Calculated properties

| compound | space group | system | theory | remark | result | measured |
|---|---|---|---|---|---|---|
| Zn₅SSe₄ | #82 | I replacing Se, 1 in 16 | r2SCAN+D3(BJ) | doubtful: it includes the strain energy of another functional's geometry | substitution energy E_sub 2.3 eV | - |
| CuCd2InSe4 | Cm | (010) surface, 8.4 Å film | HISS | - | calculated smallest valence-to-conduction band gap at the same k-point 2.079 eV | bulk CuCd2InSe4 (alloy, F-43m): band gap 1.05 eV |
| Y3Pd2 | P4/mbm | (100) surface, 15.4 Å film | HISS | - | DOS within ~0.2 eV of EF 0.783 states/eV per atom | - |
| HfZr2CoNi2Al3 | Amm2 | - | SevenNet-0 (machine-learned potential) | doubtful: it relaxed to a cell whose proportions differ from the given one's by over 8% | polycrystalline transverse sound velocity 1.410 km/s; elastic Debye temperature θD 190.2 K | - |
| CaPbTe₂ | #123 | - | HSE06 | - | calculated electronic band gap 1.4 eV | - |
| chalcopyrite CuGaTe2 | I-42d | Co substituting for Cu, 1 in 8 | v2-sregTM | - | total spin magnetic moment of the cell 2.006 μB; largest local spin magnetic moment μ_spin 1.758 μB | - |
| V₄W₅ (001) | #12 | 6.5 Å film | MACE-MPA-0 (machine-learned potential) | - | surface energy per unit area 3.8 J/m^2 | - |
| Mg₂InGa | #123 | Zn replacing In, 12.5% Zn | r²SCAN | - | DOS within ~0.4 eV of EF 0.342 states/eV per atom | - |
| Cu₂Ag₄ZnO₈ | #139 | - | MACE-MPA-0 (machine-learned potential) | - | VRH shear modulus G 15.21 GPa; Young's modulus E in the Hill approximation 43.37 GPa; highest phonon frequency at q = 0 for the cell used in the calculation 529.7 1/cm; Poisson's ratio (Voigt–Reuss–Hill average) 0.426 | - |
| cinnabar-type mercury(II) oxide | - | Zn replacing Hg, 1 in 12 | DD-r2SCANH | - | calculated widest band gap in the vicinity of the Fermi level 2.737 eV; calculated energy of the lowest unoccupied state relative to the highest occupied state 2.737 eV | undoped HgO (Pnma): band gap 2.19 eV (powder, photoconductivity) |
| YbGa₂Al₂ (100) | #139 | 4.1 Å film | r²SCAN | doubtful | DOS within ~0.2 eV of EF 1.450 states/eV per atom | - |
| MgZr₃Rh₄ (112̄0) | #166 | 4.6 Å film | r²SCAN | - | work function φ 3.9 eV | - |
| Hg₅SeTe₄ | #82 | - | Stillinger-Weber (force field) | - | mean atomic volume 33 Å3/atom | - |
| ZrNbMo2Cr4C4 | I4mm | - | OFR2 | doubtful: it includes the strain energy of another functional's geometry | formation energy per atom -0.2 eV per atom | - |
| SrNiSi | #129 | - | HSE06 | - | DOS within ~0.4 eV of EF 0.512 states/eV per atom | - |
| TlInAl₂Po₄ | #97 | - | r²SCAN | doubtful: the gap is so narrow that the bands may be inverted | CBM effective mass 0.31 m_0 | - |
| Co₃Ni₃Cu | #176 | - | GGA-PBEsol | - | formation energy per atom 0.1 eV per atom | - |
| BeZn3Se4 | P-43m | As substituting for Se, 1 in 16 | HSE06 | - | calculated widest band gap in the vicinity of the Fermi level 2.666 eV; calculated energy of the lowest unoccupied state relative to the highest occupied state 0.000 eV | - |
| SbSeO | #5 | 2D sheet, 3 layers | rev-vdW-DF2 | - | ionisation energy 5.2 eV | - |
| PtGaGe | F-43m | (110) surface, 6.3 Å film | HSE06 | - | calculated electronic band gap 0.0 eV | - |
| TiTaC | R3m | Zr substituting for Ta (site 1 of 2), 1 in 8 | r2SCAN-L | doubtful: it includes the strain energy of another functional's geometry | substitution energy E_sub -0.1 eV | - |
| La3Zn8In3 | C2/m | Mg substituting for In (8-fold site), 1 in 6 | r2SCAN+SOC | doubtful: it includes the strain energy of another functional's geometry | substitution energy E_sub 0.3 eV | - |
| MnFe4Al3 | P4/mmm | Zn substituting for Al (8-fold site), 1 in 12 | PBEsol+DMFT | - | maximum dynamically screened moment of a d shell in the paramagnetic state 1.790 μB; highest instantaneous on-site magnetic moment of the d electrons 2.540 μB | - |
| MnFeCo₆Ga₄ | #139 | - | GGA-PBEsol | - | DOS within ~0.4 eV of EF 0.573 states/eV per atom; DOS spin polarization near EF 19.12 %; largest local spin magnetic moment μ_spin 2.888 μB; magnetocrystalline anisotropy energy (MAE, easy axis positive) 0.034 meV per atom; volumetric magnetocrystalline anisotropy Kmc (positive for easy axis, negative for easy plane) 0.477 MJ/m³; M_orb for the most magnetic atomic species 0.011 μB | - |
| Ag₂Cu₄As₂Se₃S₅ | #8 | - | r²SCAN | - | formation energy per atom -0.2 eV per atom | - |
| SrCuF₄ | #140 | neutral Sr-site vacancy, 24-atom cell | AM05 | - | total spin magnetic moment of the cell 2 μB; largest local spin magnetic moment μ_spin 0.365 μB | - |
| TaMo₁₀ (110) | #12 | 12.4 Å film | EAM (force field) | - | surface energy per unit area 2.6 J/m^2 | - |
| Hf₃TiNb₂CoSb₂ | #38 | - | OFR2 | - | mean atomic volume 19 Å3/atom | - |
| La₃Y₅S₈ | #166 | neutral S-site vacancy (next to 3 La and 3 Y), 32-atom cell | HSE06 | - | DOS within ~0.4 eV of EF 0.409 states/eV per atom | - |
| Zr₃TiO₈ (010) | #65 | 10.2 Å film | LDA | - | ionisation energy 7.1 eV | - |
| YHOSe | #11 | - | LDA | - | calculated electronic band gap 2.0 eV | - |
| 4H(a)-tantalum diselenide | - | 2D sheet, 3 layers | rVV10 | - | DOS within ~0.2 eV of EF 0.846 states/eV per atom | - |